[revPBE+D3(BJ)] S₇SeSn₄ [No. 6], point defect Sb_Sn (site 4 of 4), 1 of 8 replaced (remark: doubtful: it includes the strain energy of another functional's geometry): energy of substitution = 1.06 eV
[LDA] GaInMgO₄(11-20) [No. 160], 5.0 Å slab (remark: doubtful: it includes the strain energy of another functional's geometry): surface energy per unit area = 1.54 J/m2
[PBE] HfN₂Ti [No. 10], point defect v_N[0] (site 1 of 4), 24-atom supercell: electronic DOS in a window of about ±0.4 eV centered on the Fermi energy = 0.434 states/eV per atom
[GLLB-SC] portlandite (CaH₂O₂): direction-averaged hole mass m_h (harmonic mean) = 1.681 mₑ
[HSE03] TiAlO3 [R3c], (11-20) surface, 9.9 Å film: maximum spin magnetic moment on a single atom = 0.713 Bohr magnetons
[MACE-MPA-0 (machine-learned potential)] MgO₂Zn [No. 156], point defect Mgᵢ[0], 36-atom simulation cell, with respect to the elemental phases: energy of formation = 1.16 eV
[PET-MAD-S 1.6 (machine-learned potential)] NaTlGeF6 [F-43m]: formation energy from the elements = -2.70 eV per atom
[PET-MAD-S 1.6 (machine-learned potential)] CW₂ [No. 162], point defect Hᵢ[0], 27-atom supercell, W-rich conditions: energy of formation = 0.51 eV
[PBE+D3(BJ)] Ga2TeSe [P-3m1], sheet, 3 layers: avg. NN distance r_NN = 2.517 Å, height difference Δz between the highest and lowest atoms = 21.08 Å, average interlayer spacing = 8.024 Å
[MEAM (force field)] Cu₄Ni [No. 12]: lowest optical-branch frequency at the BZ center (negative for an imaginary mode) = 128.7 cm-1
[PET-OMAD-S (machine-learned potential)] BiIn(100) [No. 129], 9.7 Å slab: surface energy per unit area = 0.44 J/m2
[PBE] Co₂Mo₂Si₃Ti [No. 63]: density = 6.928 g/cc, avg. NN distance r_NN = 2.345 Å, lattice constant a = 3.505 Å, b lattice parameter = 9.947 Å, c-axis length = 12.15 Å, average distance between Ti and its 15 nearest neighbours = 2.907 Å
[r2SCAN] WGeSi [I4mm], (110) surface, 9.2 Å film (remark: doubtful: it includes the strain energy of another functional's geometry): surface energy per unit area = 2.10 J/m2
[PBEsol] CMoTi [No. 156], point defect O_C, O doping level: 25%: lattice constant a = 2.999 Å, c-axis length = 4.714 Å, average nearest-neighbor distance at the 6-coordinate dopant site = 2.124 Å, change in average atomic volume = -0.544 %
[PBE] CLi [No. 71], point defect Al_C, 1 of 16 replaced: total spin magnetic moment of the cell = 0.999 Bohr magnetons, maximum spin magnetic moment on a single atom = 0.052 Bohr magnetons
[rev-vdW-DF2] Mo₂SSeTe₂ [No. 156], point defect S_Mo[0] (next to 3 S and 3 Te), 24-atom supercell: computed electronic gap between occupied and empty levels = 0.000 eV
[PBEsol] Al2CS [R-3m], (11-20) surface, 6.4 Å film: E_vac − E_VBM = 4.73 eV
[PBE] Mn₂P [No. 189]: electronic DOS in a window of about ±0.4 eV centered on the Fermi energy = 0.859 states/eV per atom, spin polarization around the Fermi energy = 26.94 %, maximum spin magnetic moment on a single atom = 2.642 Bohr magnetons; vs measured: ordered moment = 1.68 μB (hexagonal, for Mn, 4.2 K, Mn II site)
[r²SCAN+rVV10] MnIrSi [Pnma] (remark: doubtful: it includes the strain energy of another functional's geometry): formation energy from the elements = -0.67 eV per atom
[PBE] corundum-type In₂O₃(0001), 4.9 Å slab: surface energy per unit area = 1.06 J/m2
[PET-OMAD-S (machine-learned potential)] AsGaInP [No. 160], point defect Gaᵢ[0], 28-atom simulation cell, with respect to the elemental phases: energy of formation = 2.01 eV
[PBEsol] CuZr2 [C2/m], (110) surface, 12.0 Å film: surface energy per unit area = 1.89 J/m2
[LDA] MoO3-II [P21/m], sheet, 2 layers: E_vac − E_CBM = 7.13 eV; vs measured: MoO3 (Pnma): electron affinity = 6.4 eV
[r2SCAN] AsLi₂PSe₄ [No. 8]: mixing enthalpy with respect to C2/m LiAsSe₂ and C2/m LiPSe₂ = 3.039 meV/atom
[PBEsol] Fe3Ni2 [C2/m]: net magnetization = 1.74 μB per atom; vs measured: Fe0.6Ni0.4 (alloy, Fm-3m): saturation moment per atom = 1.8 μB (experimental value quoted from Swartzendruber et al.)
[HSE06@PBE] F₆Rb₂Si(110) [No. 225], 12.2 Å slab: computed VBM–CBM gap = 8.73 eV
[PBE] As₄Hf₅Mn [No. 12] (remark: doubtful: it includes the strain energy of another functional's geometry): formation energy from the elements = -0.80 eV per atom
[PBE] BaS₃Ti [No. 6], point defect Baᵢ[0], 30-atom supercell: maximum host-atom displacement = 1.448 Å
[PBEsol] B₂Mn [No. 191], point defect Cu_Mn, 1 of 8 replaced: lattice constant a = 2.991 Å, c-axis length = 2.909 Å, average nearest-neighbor distance at the 12-coordinate dopant site = 2.266 Å, change in average atomic volume = 1.245 %
[HSE06@PBE] CsI₂Rb(11-20) [No. 166], 13.5 Å slab: computed VBM–CBM gap = 4.26 eV
[LAK] AsGaInSb(11-20) [No. 156], 8.7 Å slab: E_vac − E_VBM = 5.10 eV
[PBE] AuBi2 [Fm-3m]: atomic volume = 29.6 Å³/atom